## WSi3C4 (P3m1)
PET-MAD-S 1.6 (machine-learned potential) results
volume: 10.9 Å3/atom

## ScGe2SbSe5 (P3m1)
DFT-LDA results
volume: 23.2 Å3/atom

## Cd3MgO6Zn2 (Cm, no. 8)
SevenNet-0 (machine-learned potential) results
volume: 14.5 Å3/atom

## Hf3Se8Ta (C2/m, no. 12)
PBE+D3(BJ) results
volume: 23.2 Å3/atom

## 1T-S2Ta (P-3m1, no. 164)
DFT-LDA results
volume: 17.8 Å3/atom
lab value: S2Ta (Fmm2): volume = 35.06 Å³/atom (diffraction)

## CSTiZr (R3m, no. 160)
PET-MAD-S 1.6 (machine-learned potential) results
volume: 14.1 Å3/atom

## rock-salt BiSc
GGA-PBEsol results
volume: 26.1 Å3/atom

## Ni2CuIn (P-6m2)
PET-OMat-S (machine-learned potential) results
volume: 15.5 Å3/atom

## alpha-MoSi2 (I4/mmm)
GGA-PBEsol results
volume: 13.3 Å3/atom
lab value: volume = 13.42 Å³/atom (diffraction)

## ordered WS1.25Se0.75 (Cm, no. 8)
PBE+D3(BJ) results
volume: 18.2 Å3/atom

## CoNi2Si6 (Immm, no. 71)
GGA-PBEsol results
volume: 12.7 Å3/atom

## AlO3Sc (R3c, no. 161)
PBE+rVV10L results
volume: 10.0 Å3/atom
lab value: AlO3Sc (Pnma): volume = 9.30 Å³/atom (293 K, diffraction)

## CdCl8Mg2Zn (P-1, no. 2)
MACE-MPA-0+D3(BJ) (machine-learned potential) results
volume: 22.4 Å3/atom

## Cl6Rb2ScTl (Fm-3m, no. 225)
PET-OMat-S+D3(BJ) (machine-learned potential) results
volume: 32.9 Å3/atom

## AlGaIn2N4 (Cm, no. 8)
GGA-PBE results
volume: 13.5 Å3/atom

## alpha-Sn
MACE-MPA-0 (machine-learned potential) results
volume: 35.8 Å3/atom
lab value: volume = 34.19 Å³/atom (diffraction)

## Al9Ta2Ti (C2/m, no. 12)
GGA-PBEsol results
volume: 15.6 Å3/atom

## BiO6SbSr (P312, no. 149)
r2SCAN meta-GGA results
volume: 15.3 Å3/atom

## CoCuNi (I4mm, no. 107)
GGA-PBE results
volume: 11.3 Å3/atom

## ZrRuN2 (R-3m)
CHGNet 0.3.0 (machine-learned potential) results
volume: 11.2 Å3/atom

## LiZn (Fd-3m, no. 227)
DFT-LDA results
volume: 13.1 Å3/atom
lab value: volume = 15.14 Å³/atom (diffraction)

## CdO (Fm-3m)
GGA-PBEsol results
volume: 12.9 Å3/atom
lab value: volume = 12.95 Å³/atom (diffraction)

## BiCl4Li (C2/m, no. 12)
PBE+D3(BJ) results
volume: 25.4 Å3/atom

## AlGaIn2S3Se (Pm, no. 6)
GGA-PBEsol results
volume: 22.0 Å3/atom